DFT results

Sr2TiSnO6 [I4/m] by PBEsol → calculated bandgap energy 3.0 eV
ordered InSe0.5S0.5 [Pm], two-dimensional crystal, 1-layer slab by rev-vdW-DF2 → calculated bandgap energy 1.6 eV
SnCSi6 [Pm] by LDA → calculated bandgap energy 0.0 eV
YSc2N3 [Immm], (010)-oriented surface, film 6.9 angstroms in thickness by r2SCAN → calculated bandgap energy 0.6 eV
calcium diantimonide [P2_1/m], (010)-oriented surface, film 10.7 angstroms in thickness by PBEsol → calculated bandgap energy 0.0 eV [observed: bulk CaSb2 (P21/m): band gap = 0 eV (a metal, no gap)]
2H-GaCuO2, (10-10)-oriented surface, film 7.9 angstroms in thickness by r²SCAN+D3(BJ)-ATM → calculated bandgap energy 0.9 eV [observed: bulk GaCuO2 (phase not stated): optical gap = 3.6 eV (direct absorption edge, at F and L points)]
InGa4P3As2 [R3m] by rev-vdW-DF2 → calculated bandgap energy 0.0 eV
PbSnCl4 [R-3m] by PBE → calculated bandgap energy 3.0 eV
TaAsP [Cm] by PBEsol → calculated bandgap energy 0.0 eV
c-boron phosphide by PBEsol → calculated bandgap energy 1.1 eV [observed: band gap = 2.1 eV (indirect)]
BiSbTe3 [R3m], two-dimensional crystal, 1-layer slab by LDA → calculated bandgap energy 0.8 eV
half-Heusler TiPtGe by LDA → calculated bandgap energy 0.9 eV
hcp cadmium, (10-10)-oriented surface, film 12.7 angstroms in thickness by WC → calculated bandgap energy 0.0 eV [observed: bulk Cd (P63/mmc): band gap = 0 eV (a metal, no gap)]
Ba2SnTiO6 [P4mm] by RPBE → calculated bandgap energy 2.2 eV
Cd2SeTe [P3m1], (11-20) surface, 4.4 Å film by HSE06@PBE → calculated bandgap energy 2.9 eV
titanium monosulfide, thin (11-20)-oriented layer, roughly 8 angstroms thick by LDA → calculated bandgap energy 0.0 eV